DFT results

With MS2, we obtain for CoPtNi₂Si₄ (#6) (-2% strain applied along the [100] axis) a density of states within about 0.2 eV of the Fermi level of 0.261 states/eV per atom.
With HSE06, we obtain for Li₈Sn (#139) a density of states within about 0.2 eV of the Fermi level of 0.278 states/eV per atom.
Calculations on Pd₂Cu₂Ag₃ (#8) (+1% equibiaxial strain in (010)) with r²SCAN yield a density of states within about 0.2 eV of the Fermi level of 0.285 states/eV per atom, an energy relative to the unstrained cell of 0.433 meV/atom and a mean in-plane stress, positive in tension of 0.405 GPa.
Calculations on CuNiCo₂O₄ (#10) with PBEsol yield a density of states within about 0.2 eV of the Fermi level of 0.465 states/eV per atom.
With LDA, we obtain for CrPtAl (#194) (remark: not the ground state) a density of states within about 0.2 eV of the Fermi level of 0.755 states/eV per atom, a spin polarisation near the Fermi level of 10.49 % and a largest spin moment on one atom of 2.640 μB.
Calculations on Ti₂Fe₂Rh₂SiAl (#115) (in the Ti₂Fe₂Rh₂GaAl lattice) with PBEsol yield a density of states within about 0.2 eV of the Fermi level of 0.555 states/eV per atom, a spin polarisation near the Fermi level of 66.19 %, a shear modulus (Hill average) of 69.39 GPa, a Young's modulus (Hill average) of 187.4 GPa, an elastic constant C11 of 325.9 GPa and an elastic constant C12 of 113.0 GPa.
Calculations on rock salt yttrium monotelluride (#225) with HSE06 yield a density of states within about 0.2 eV of the Fermi level of 0.479 states/eV per atom and a mean Fermi velocity of 9.629 10⁵ m/s.
Calculations on Co₂FeSi (#225) (+3% strain applied along the [111] axis) with r²SCAN yield a density of states within about 0.2 eV of the Fermi level of 0.145 states/eV per atom, a spin polarisation near the Fermi level of 87.71 % and a largest spin moment on one atom of 3.192 μB. When unstrained Co2FeSi (L2_1 full Heusler, Fm-3m) is measured, the ordered moment is 2.6 μB (for Fe, 300 K, XMCD at L2).
Calculations on Fe₃Cu₄ (#146) (+4.5% (10-10) biaxial strain, out-of-plane dimension fixed) with HSE06 yield a density of states within about 0.2 eV of the Fermi level of 0.315 states/eV per atom, a spin polarisation near the Fermi level of -28.60 % and a largest spin moment on one atom of 3.267 μB.
With PBEsol, we obtain for Mo₃MnIr₄ (#65) (in the V₃MnIr₄ lattice) a density of states within about 0.2 eV of the Fermi level of 0.595 states/eV per atom, a spin polarisation near the Fermi level of 6.78 % and a largest spin moment on one atom of 1.739 μB.
Calculations on PtCu2 (C2/m) (at 16 GPa) with WC yield a density of states within about 0.2 eV of the Fermi level of 0.411 states/eV per atom.
With optB86b-vdW, we obtain for Ta₄Ga₃Al (#25) a density of states within about 0.2 eV of the Fermi level of 0.235 states/eV per atom.